According to r2SCAN, harmonic, Na2CO3 (soda ash) (Cc, no. 9) has a min ω_opt(Γ) (r2SCAN, < 0 if imaginary) of 74 cm⁻¹, a max. phonon frequency at q = 0 (r2SCAN, without NAC) of 1454 cm⁻¹, a lowest r2SCAN phonon frequency at zone-boundary points q = G/2 (negative if imaginary) of -23 cm⁻¹, a softest unstable phonon frequency calculated with the r2SCAN functional (negative, or 0 if there is none) of -23 cm⁻¹ and a maximum phonon frequency (r2SCAN) of 1564 cm⁻¹. Measurements on Na2CO3 (C2/m) find a highest zone-centre phonon of 1425 cm⁻¹ (film, 80 K, infrared absorption).
According to r2SCAN+rVV10, harmonic, Sr4NiPdCu2 (P-6m2, no. 187) has a min ω_opt(Γ) (r2SCAN, < 0 if imaginary) of 17 cm⁻¹, a max. phonon frequency at q = 0 (r2SCAN, without NAC) of 220 cm⁻¹, a lowest r2SCAN phonon frequency at zone-boundary points q = G/2 (negative if imaginary) of 11 cm⁻¹, a softest unstable phonon frequency calculated with the r2SCAN functional (negative, or 0 if there is none) of 0 cm⁻¹, a maximum phonon frequency (r2SCAN) of 229 cm⁻¹ and an average phonon frequency (r2SCAN) of 112 cm⁻¹.
According to r2SCAN, harmonic, K3TlF4 (R3m) has a min ω_opt(Γ) (r2SCAN, < 0 if imaginary) of 32 cm⁻¹, a max. phonon frequency at q = 0 (r2SCAN, without NAC) of 183 cm⁻¹, a lowest r2SCAN phonon frequency at zone-boundary points q = G/2 (negative if imaginary) of 23 cm⁻¹, a softest unstable phonon frequency calculated with the r2SCAN functional (negative, or 0 if there is none) of 0 cm⁻¹, a maximum phonon frequency (r2SCAN) of 309 cm⁻¹ and an average phonon frequency (r2SCAN) of 141 cm⁻¹.
According to r2SCAN+rVV10, harmonic, Cs2K2ZnP2 (R-3m, no. 166) (element: K) has a min ω_opt(Γ) (r2SCAN, < 0 if imaginary) of 42 cm⁻¹, a max. phonon frequency at q = 0 (r2SCAN, without NAC) of 419 cm⁻¹, a lowest r2SCAN phonon frequency at zone-boundary points q = G/2 (negative if imaginary) of 24 cm⁻¹, a softest unstable phonon frequency calculated with the r2SCAN functional (negative, or 0 if there is none) of 0 cm⁻¹, a maximum phonon frequency (r2SCAN) of 445 cm⁻¹ and an average phonon frequency (r2SCAN) of 117 cm⁻¹.